Calculated properties

When Fe<sub>5</sub>Si<sub>3</sub> in P6<sub>3</sub>/mcm (-3.6% biaxial strain in the (0001) plane, other dimensions held) is calculated with PET-OMat-S (machine-learned potential), the strain energy E<sub>s</sub> is 44.83 meV atom⁻¹ and the mean biaxial stress (tension positive) is -19.54 GPa.

When Fe<sub>2</sub>Ta<sub>4</sub>S<sub>5</sub>Se<sub>5</sub> in Cm (spins ferromagnetic) is calculated with PBE+D3(BJ), the E<sub>f</sub> is -0.84 eV atom⁻¹.

When CsAu<sub>3</sub>O<sub>2</sub> in P-3m1 is calculated with DFT (PBEsol), the electron band mass is 1.42 m_e.

We ran PET-MAD-S 1.6+D3(BJ) (machine-learned potential) on BaLiTeF in P4/nmm and found that its E<sub>f</sub> is -2.66 eV atom⁻¹.

When fluorite-type nickel disilicide is calculated with DFT (LDA), the lowest zone-center optical phonon frequency (negative if imaginary) is 314.9 cm-1.

When ZrSnO<sub>4</sub> in Cmmm (-3% biaxial strain in the (010) plane) is calculated with MACE-MPA-0 (machine-learned potential), the lowest zone-center optical phonon frequency (negative if imaginary) is 77.29 cm-1.

When RbThCuS<sub>3</sub> in Cmcm is calculated with SevenNet-0 (machine-learned potential), the cell volume per atom is 26.7 Å^3/atom.

When ordered Ge<sub>0.1</sub>Si<sub>0.9</sub> in I-4 is calculated with DFT (PBE) (remark: doubtful: it includes the strain energy of another functional's geometry), the E<sub>f</sub> is 0.02 eV atom⁻¹.

We ran DFT (PBE) on Mn<sub>3</sub>Co<sub>3</sub>N<sub>8</sub> in R-3m and found that its cell volume per atom is 9.2 Å^3/atom.

When a sheet of MnOBr is calculated with DFT (LDA), the net magnetization is 1.33 μ_B/atom.

We ran r²SCAN+rVV10 on SnPt<sub>3</sub>SSe<sub>7</sub> in P3m1 (+1.6% biaxial strain in the (0001) plane) and found that its theoretical electronic band gap is 0.00 eV.

When In2PSb in R3m (-1% biaxial strain in the (0001) plane) is calculated with DFT (PBE), the strain along the (0001) plane normal is 0.564 %.

Measurements on YTaO4 (P2/c) find a volume of 12.21 Å³/atom (diffraction). We ran MACE-MPA-0+D3(BJ) (machine-learned potential) on yttrium tantalate in P-4m2 and found that its cell volume per atom is 11.4 Å^3/atom.

We ran DFT (PBE) on Zr6AlSiC4 in P-6m2 and found that its E<sub>f</sub> is -0.84 eV atom⁻¹.

Measurements on unstrained MnBi2Te4 (R-3m) find a volume of 31.69 Å³/atom (diffraction). We ran rev-vdW-DF2 on MnBi<sub>2</sub>Te<sub>4</sub> in R-3m (-3% biaxial strain in the (0001) plane) and found that its cell volume per atom is 30.6 Å^3/atom.

Experimentally, unstrained InGaZnO4 (R-3m) has a band gap of 3.5 eV (single crystal). When IGZO in R3m (+1.5% biaxial strain in the (0001) plane) is calculated with RPBE, the theoretical smallest direct gap is 1.267 eV.

When In<sub>2</sub>AuCl<sub>3</sub> in P-3m1 (at 3 GPa) is calculated with r²SCAN+rVV10+SOC, the theoretical electronic band gap is 1.08 eV.

When Cu3Au-type Pt<sub>3</sub>Sn (at 5 GPa) is calculated with MACE-MPA-0 (machine-learned potential), the lowest zone-center optical phonon frequency (negative if imaginary) is 89.13 cm-1.

When TiSiCSn in R3m is calculated with SCAN, the D(E) averaged from about 0.2 eV below to about 0.2 eV above E<sub>F</sub> is 0.491 states/eV per atom, the ⟨v<sub>F</sub>⟩ is 2.905 10⁵ m/s, the spin polarization near the Fermi level is 51.53 % and the largest on-site spin moment is 0.362 Bohr magnetons.

Experimentally, unstrained SiC (6H, P63mc) has a static permittivity of 9.7. When wurtzite silicon carbide (+1.2% uniaxial strain along [1-100]) is calculated with DFT (PBEsol), the static relative permittivity is 10.7.

When RuTiS<sub>4</sub> in Cmmm (at 5 GPa) is calculated with DFT (PBE), the theoretical electronic band gap is 0.00 eV.

We ran PET-MAD-S 1.6 (machine-learned potential) on GaAlAsSb in Pmm2 (remark: without LO-TO splitting) and found that its maximum zone-center phonon frequency (no LO-TO splitting) is 346 cm-1.

We ran DFT (PBEsol) on ordered Ta<sub>0.2</sub>Nb<sub>0.8</sub>N in P-6m2 and found that its E<sub>f</sub> is -1.37 eV atom⁻¹.

When Ti<sub>4</sub>PtNi<sub>3</sub>Si<sub>4</sub> in Pm (-2.4% biaxial strain in the (001) plane) is calculated with DFT (PBEsol) (remark: doubtful: the average over energy may be far from the value at the Fermi level itself, and can even change the other way), the D(E) averaged from about 0.4 eV below to about 0.4 eV above E<sub>F</sub> is 0.483 states/eV per atom.